Calculated properties

crystal & space group & system & expt. & theory & remark & result \\
\hline
3R-tungsten disulfide & R3m & atomically thin sheet, 2 layers & WS2 (R3m): optical gap 1.95 eV (film, 1 layer, 295 K, micro-photoluminescence peak) & revTPSS & - & computed E_g 1.39 eV \\
tetragonal chromium disulfide(110) surface & I4̄2d & 5.4 Å film & - & DFT (PBE) & - & E_vac − E_CBM 5.72 eV \\
monoclinic In₄AlGaP₄As₂ & P2 & As-site Sn, 1 in 4 & - & DFT (PBEsol) & doubtful & total spin magnetic moment of the cell 0.281 μB; maximum local spin moment 0.066 μB \\
monoclinic Cu₂InAlO₄ & C2/m & - & - & SevenNet-0 (machine-learned potential) & - & incompressibility 140 GPa \\
Ba2In2O5 & Ima2 & neutral O vacancy (site 1 of 3), 36-atom cell & - & DFT (PBEsol) & - & maximum change in position of a host atom 0.379 Å \\
wurtzite aluminum arsenide & - & neutral Al vacancy, 72-atom cell, Al-rich & - & PET-OMat-S (machine-learned potential) & - & E_f 3.62 eV \\
tetragonal Zr₃CN₂ & I4/mmm & neutral Zr vacancy (next to 1 C and 5 N), 30-atom cell, from the pure elements & - & MACE-MPA-0 (machine-learned potential) & - & E_f 4.21 eV \\
orthorhombic In₃GaTe₃Se & Immm & - & - & SevenNet-l3i5 (machine-learned potential) & - & V/N 28.9 Å³/atom \\
rhombohedral RbYS₂(112̄0) surface & R3̄m & 6.1 Å film & - & DFT (r2SCAN) & - & E_vac − E_CBM 2.09 eV \\
orthorhombic YNiRh₄ & Cmmm & - & - & rSCAN & - & V/N 15.9 Å³/atom \\
zinc-blende SiGe & - & - & - & DFT (PBE) & - & shear modulus (VRH average) 56.01 GPa; Young's modulus (Voigt–Reuss–Hill average) 134.1 GPa; elastic constant C11 130.3 GPa; elastic constant C12 45.67 GPa; elastic constant C44 67.55 GPa \\
monoclinic MgBe₃O₄ & Cm & - & - & HSE06@PBE & - & computed E_g 7.28 eV \\
rutile GeO2 & P42/mnm & Sb substituting for Ge, 1 in 8 & - & DFT (PBEsol) & - & a-axis lattice constant 4.503 Å; unit-cell parameter c 2.954 Å; average distance from the dopant site to its 6 nearest neighbors 2.026 Å; relative change in mean atomic volume 5.908 % \\
orthorhombic germanium selenide & - & atomically thin sheet, 1 layer & GeSe (Pnma): electron affinity 4.27 eV (ionisation energy less the band gap) & PBE0@PBE & - & E_vac − E_CBM 2.85 eV \\
silver & - & slab cut parallel to the (111) plane, about 7 Å thick & - & DFT (PBE) & - & a-axis lattice constant 2.930 Å; mean nearest-neighbor separation 2.912 Å; vertical distance between the top and bottom atoms 4.739 Å \\
hexagonal BaAu₅ & P6/mmm & - & - & DFT (r2SCAN) & - & density of states N(E) averaged over approximately E_F ± 0.4 eV 0.383 states/eV per atom \\
BiSb3Te6 & - & neutral Te vacancy (site 6 of 6) in a sheet, 20-atom cell & - & DFT (LDA) & - & E_vac − E_VBM 4.86 eV \\
trigonal PdPtTe₂ & P3̄m1 & - & - & DFT (PBEsol) & - & V/N 21.2 Å³/atom \\
rhombohedral MgSnAs₂(112̄0) surface & R3m & 6.4 Å film & - & DFT (PBEsol) & - & mean nearest-neighbor separation 2.555 Å; z_max − z_min of the slab's atomic positions 4.962 Å; minimum nearest-neighbour distance 2.499 Å \\
monoclinic Pt₂Pb₇Sn & Cm & Pb-site Sb (site 5 of 5), 7.14% Sb & - & DFT (PBE) & - & density of states N(E) averaged over approximately E_F ± 0.4 eV 0.515 states/eV per atom \\
tetragonal Cd₂ZrO₄ & I4₁/amd & O-site N, 1 in 16 & - & AM05 & - & total spin magnetic moment of the cell 0.999 μB; maximum local spin moment 0.416 μB \\
Pt3Al & I4/mcm & (101) surface, 8.9 Å film & - & PW91 & doubtful: it includes the strain energy of another functional's geometry & specific surface energy 1.62 J/m² \\
cubic Laves phase LuAl₂ & Fd3̄m & neutral H interstitial defect, 24-atom cell, Al-rich & - & DFT (r2SCAN) & - & E_f 0.14 eV \\
trigonal Ga₂BAl₃N₆ & P31m & - & - & PET-MAD-S 1.6 (machine-learned potential) & - & shear modulus (VRH average) 138.4 GPa; Young's modulus (Voigt–Reuss–Hill average) 339.5 GPa; largest normal-mode wavenumber at the simulation cell's Brillouin-zone center 828.6 cm^-1; excess enthalpy over a mechanical mixture of P3m1 GaAlN₂ and P3m1 BAlN₂ -32.96 meV atom⁻¹; Hill-averaged Poisson ratio 0.226; Vickers hardness (empirical model) 20.90 GPa \\
wurtzite InN & P63mc & (10-10) surface, 12.3 Å film & InN (P63mc): electron affinity 5.8 eV (approximate value) & PBE+D3 & - & E_vac − E_CBM 4.79 eV \\
monoclinic WMo₃Te₈ & Pm & - & - & PBE+D3(BJ) & - & avg. distance from Te to its 3 NNs 2.751 Å \\
trigonal SnSSe & P3m1 & Se-site Cl, under -1.2% of biaxial strain in the (0001) plane, 1 in 9 & - & PBE+D3(BJ) & doubtful & substitution energy E_sub -0.90 eV \\
rhombohedral HgZnTe₂(112̄0) surface & R3m & 8.9 Å film & - & r2SCAN+D4 & doubtful: it includes the strain energy of another functional's geometry & specific surface energy 0.27 J/m² \\
orthorhombic titanium dioxide(001) surface & Pnma & 4.5 Å film & TiO2 (rutile, P42/mnm): mean surface energy 2.2 J/m² (anhydrous surface) & DFT (r2SCAN) & - & specific surface energy 0.85 J/m² \\
monoclinic Nb₂Br₇Cl & Cm & - & - & r2SCAN+D3(BJ)-ATM & - & m_e* 1.94 m_0 \\
tetragonal stannous fluoride(001) surface & - & 6.2 Å film & - & hybrid DFT (HSE06) & doubtful: the step to a band edge, which was taken from another method's bands, may not hold here & computed E_g 4.01 eV \\
rhombohedral In₂Al₂P₃As & R3m & neutral Al vacancy (next to 3 As and 1 P), 32-atom cell, from the pure elements & - & DFT (PBE) & doubtful & E_f 3.89 eV \\